First-principles data

When In0.75Ga0.25P (P63mc) is measured, the band gap is 1.6 eV (nanostructure, 10 K, photoluminescence assigned to band-to-band emission). We ran r²SCAN on In3GaP4 in Amm2 (+2.25% biaxial strain in the (001) plane, other dimensions held) and found that its computed band gap is 0.73 eV.
We ran PET-MAD-S 1.6 (machine-learned potential) on monoclinic SnCdCu₂S₂Se₂ in No. 5 and found that its aggregate shear-wave velocity V_S is 2.013 km s⁻¹ and its Debye temperature from elastic constants is 237.3 K.
When rhombohedral BiSnPd in No. 166 is calculated with rVV10 (remark: without LO-TO splitting), the ω_max(Γ) is 134 cm⁻¹.
We ran MACE-MPA-0 (machine-learned potential) on cubic Al₄Ni₄Ru₃FeMn₄ in No. 215 and found that its volume per atom is 12.7 Å3/atom.
When monoclinic PbF₄ in No. 15 is calculated with r²SCANh, the computed direct gap E_g,dir is 3.059 eV.
When monoclinic C₈H₈Br₄ in No. 14 (at a pressure of 1.5 GPa) is calculated with HSE06+D3(BJ) (remark: doubtful), the electron band mass is 1.92 m_0.
When hexagonal ZnAg₄Sr in No. 187 (under biaxial strain of +1% in the (0001) plane) is calculated with HSE06, the computed band gap is 0.00 eV.
As measured, GaCuTe2 (I-42d) has a hole mass of 0.65 m_e (powder, doped, 300 K, density-of-states mass from measured Seebeck and Hall data). When chalcopyrite GaCuTe₂ (+3% strain along [100], no Poisson relaxation) is calculated with LDA (remark: doubtful: the gap is so narrow that the bands may be inverted), the hole eff. mass (directional harmonic avg.) is 0.070 m_0.
We ran r²SCAN on tetragonal Cs₂GeCl₅Br in No. 107 and found that its electron band mass is 0.62 m_0.
When PbMgYTaO6 in F-43m is calculated with rMS-RPBEl, the electron band mass is 0.83 m_0.
We ran PBEsol on trigonal ordered Ta₀.₅Nb₀.₅N in No. 156 and found that its volume per atom is 12.8 Å3/atom.
When trigonal Mo₂W₂SSe₇ in No. 156 is calculated with r²SCAN+rVV10, the hole eff. mass (directional harmonic avg.) is 1.152 m_0.
We ran PET-OMat-S (machine-learned potential) on cubic RuAg in No. 221 and found that its ΔH_f is 0.87 eV/atom.
We ran PBEsol on Fe4PtPd2Ni3 in P4mm and found that its elastic stiffness coefficient c13 is 168.6 GPa, its elastic stiffness coefficient c33 is 294.7 GPa, its elastic stiffness coefficient c44 is 116.9 GPa, its maximum spin magnetic moment on a single atom is 2.817 μB, its ν (Hill average) is 0.312 and its aggregate compressional wave velocity V_P is 5.540 km s⁻¹.
When Mg2Hg2BeZn3S8 in Pm is calculated with PET-OMAD-S (machine-learned potential), the compression modulus is 65 GPa.
When hexagonal Fe₃LaGe₂ in No. 194 (NSP calculation) is calculated with LDA, the average DOS within approximately ±0.4 eV of the Fermi level is 1.484 states/eV per atom.
We ran PBEsol+U on monoclinic Mn₂P₂O₇ in No. 14 and found that its magnetization M is 0.91 Bohr magnetons per atom.
When BaCu4Se3 in Cmcm (-1.5% biaxial strain in the (100) plane) is calculated with HSE06, the computed band gap is 0.85 eV.
We ran r²SCAN on monoclinic Al₂Hg₂SeTe₃ in No. 5 and found that its volume per atom is 30.6 Å3/atom.
When Ti3Cu5Al2 in P4/mmm is calculated with r²SCAN, the ΔH_f is -0.16 eV/atom.
We ran r²SCAN0 on hexagonal MoGe₂ in No. 180 (under biaxial strain of +0.75% in the (0001) plane) and found that its strain energy is 1.867 meV atom⁻¹ and its average in-plane stress (tensile positive) is 2.683 GPa.
When tetragonal PdRhAs in No. 129 (+1.6% [100] uniaxial strain) is calculated with r²SCAN, the average DOS within approximately ±0.2 eV of the Fermi level is 0.146 states/eV per atom, the strain energy is 1.619 meV atom⁻¹ and the axial stress under uniaxial loading (tensile positive) is 2.103 GPa.
When orthorhombic Fe₂ReSi₃ in No. 65 is calculated with r²SCAN, the magnetization M is 0.74 Bohr magnetons per atom.
When orthorhombic PdGe in No. 63 is calculated with PBEsol (remark: doubtful), the avg. Fermi velocity v_F is 6.868 10⁵ m/s.
We ran RPA@r²SCAN on cubic SnTlCaNa in No. 216 and found that its ΔH_f is -0.36 eV/atom.
We ran PBEsol+D3 on trigonal ordered Cd₀.₅Zn₀.₅Se in No. 156 (under biaxial strain of -3.6% in the (0001) plane) and found that its volume per atom is 23.9 Å3/atom.
When tetragonal InAg₂Rh₃ in No. 123 is calculated with PBEsol, the ΔH_f is 0.15 eV/atom.
We ran HSE06 on orthorhombic CuNiCoNb in No. 47 and found that its lowest q = 0 optical phonon frequency ν_opt (minus sign if imaginary) is 139.2 cm⁻¹.
We ran r²SCAN on triclinic Ta₂NiF₁₂ in No. 2 and found that its maximum spin magnetic moment on a single atom is 1.775 μB.
We ran r²SCAN on MgMnO2 in P21/m (+2.25% shear strain between [100] and [010]) and found that its average nearest-neighbor distance ⟨d_NN⟩ is 2.113 Å, its shortest Mg nearest-neighbour distance is 2.095 Å and its longest center-to-vertex distance in the Mg coordination polyhedron is 2.165 Å.
When orthorhombic Pt₃Rb₂S₄ in No. 69 (-3% equibiaxial strain in (001), other strain components zero) is calculated with r²SCAN, the computed direct gap E_g,dir is 1.664 eV.
We ran HSE06 on ZnCuMo2O8 in P-1 (at 8 GPa) and found that its computed band gap is 2.72 eV.